compound	symmetry	system	method	result	experiment
Ba<sub>2</sub>MgS<sub>2</sub>Cl<sub>2</sub>	I4/mmm, tetragonal	-	r2SCAN	lattice parameter a 4.949 Å; c 15.95 Å; crystal density 3.689 g/cc; nearest-neighbor distance averaged over all atoms 2.774 Å	-
trigonal BaSi2	P-3m1	at 1 GPa	r2SCAN	lattice parameter a 4.035 Å; c 5.331 Å; crystal density 4.275 g/cc; nearest-neighbor distance averaged over all atoms 2.714 Å; shortest center-to-vertex distance in the Ba coordination polyhedron 3.296 Å; longest Ba–X distance (X = first-shell neighbor) 3.296 Å	BaSi2 (P-3m1) at ambient pressure: a = 4.047, c = 5.33 Å (experimental value quoted from Evers); BaSi2 (high-pressure form, EuGe2 type, P-3m1): density 4.26 g/cm³
InAlB<sub>2</sub>P<sub>4</sub>	Pmm2, orthorhombic	pressurized to 5 GPa	HSE06	lattice parameter a 3.470 Å; unit-cell edge length b 6.948 Å; c 5.320 Å; crystal density 3.720 g/cc; nearest-neighbor distance averaged over all atoms 2.110 Å; shortest center-to-vertex distance in the B coordination polyhedron 2.016 Å	-
Ta<sub>2</sub>WGeSi<sub>5</sub>	C2, monoclinic	-	r2SCAN	lattice parameter a 4.743 Å; unit-cell edge length b 8.308 Å; c 6.543 Å; crystal density 9.774 g/cc; nearest-neighbor distance averaged over all atoms 2.553 Å; conventional-cell β 90.15 degrees	-